First-principles data

Crystal, Symmetry, experimental value, Method, Remark, Result
trigonal CsSrIrH6, P312, -, DFT-r2SCAN, -, density-of-states mass of conduction electrons 0.67 m_e; electron effective density of states (Nc) at 300 K 1.4e+19 cm^-3; energy distance from the lowest conduction band to the next 1.93 eV; mh 36 m_e; mdh* 33 m_e; effective density of states at the valence band edge at 300 K 4.8e+21 cm^-3
tetragonal NbVPt6, P4/mmm, -, DFT-r2SCAN, -, unscreened plasma energy of the conduction electrons 2.90 eV; αs (opaque sample) 39 %; visible light transmittance of a 10 nm film 11 %; spectral width of the indefinite-permittivity range 0.00 eV; mean imaginary dielectric constant ε₂ due to interband transitions at wavelengths of 800 to 2500 nm 42
Ti2TaMo, Immm, -, DFT-r2SCAN, -, nearest-neighbour Ti–Mo distance 2.63 Å; nearest-neighbour Ta–Mo distance 2.79 Å
tetragonal BaScMgSn2, I-4m2, -, DFT-r2SCAN, -, Vzz(Sn) -20.2 ×10²¹ V/m²; EFG asymmetry parameter η at the Sn site 0.84
α-Sb2O3, -, volume 17.34 Å³/atom (diffraction), r²SCAN+rVV10, -, average volume per atom 17.1 Å³/atom
tetragonal Ca2Au4ZnAl3, P-4m2, -, DFT-r2SCAN, -, Ca 3d PDOS at EF (states/eV/Ca atom) 0.55; Au 5d PDOS at EF (states/eV/Au atom) 0.092; Zn 3d PDOS at EF (states/eV/Zn atom) 0.009; Al 3p PDOS at EF (states/eV/Al atom) 0.61
tetragonal La2Y2O, P4/mmm, -, r²SCAN+rVV10, -, C_abs/V of a small sphere in water (400–700 nm) 21 μm²/μm³; C_abs/V of a small sphere in water (700–1350 nm) 5.3 μm²/μm³
tetragonal Sc2Ir5ZnSi2, P4/mbm, -, DFT-r2SCAN, -, per-atom electron population of the occupied Si(3p) states 2.8; centre of gravity of the occupied Si 3p states with respect to the Fermi energy -5.25 eV
SrTi3Bi4, Fmmm, -, r²SCAN+rVV10, -, mean net atomic charge of Sr from Bader analysis 1.34 e; mean net atomic charge of Ti from Bader analysis 0.95 e; mean net atomic charge of Bi from Bader analysis -1.05 e
MoCoIr2, Ama2, -, DFT-r2SCAN, -, nearest-neighbour Mo–Ir distance 2.61 Å; nearest-neighbour spacing d(Ir–Ir) 2.64 Å; nearest-neighbour Mo–Co distance 2.64 Å
tetragonal YRuAl5, P4/mmm, -, DFT-r2SCAN, -, average volume per atom 18.1 Å³/atom
tetragonal Ba2NdCu3O6, P4/mmm, -, r²SCAN+U, -, net moment of the non-4f electrons 0.00 μB per formula unit
rhombohedral Rb4La3UTe8, R-3m, -, r²SCAN+rVV10, -, nearest-neighbour U–Te distance 3.21 Å; nearest-neighbour La–Te distance 3.24 Å; nearest-neighbour Rb–Te distance 3.64 Å
hexagonal KRhO2, P6_3/mmc, -, DFT-r2SCAN, -, calculated electronic band gap 1.75 eV
orthorhombic K3OsN3, Cmcm, -, DFT-r2SCAN, -, per-atom electron population of the occupied K(3p) states 6.0; normalized first moment of the occupied K 3p projected density of states about the VBM -13.09 eV; per-atom electron population of the occupied Os(5d) states 5.4; normalized first moment of the occupied Os 5d projected density of states about the VBM -3.38 eV; per-atom electron population of the occupied N(2p) states 4.1; normalized first moment of the occupied N 2p projected density of states about the VBM -1.80 eV
monoclinic RbHoP4O12, P2_1/c, -, DFT-r2SCAN, 4f levels left out, calculated electronic band gap 6.43 eV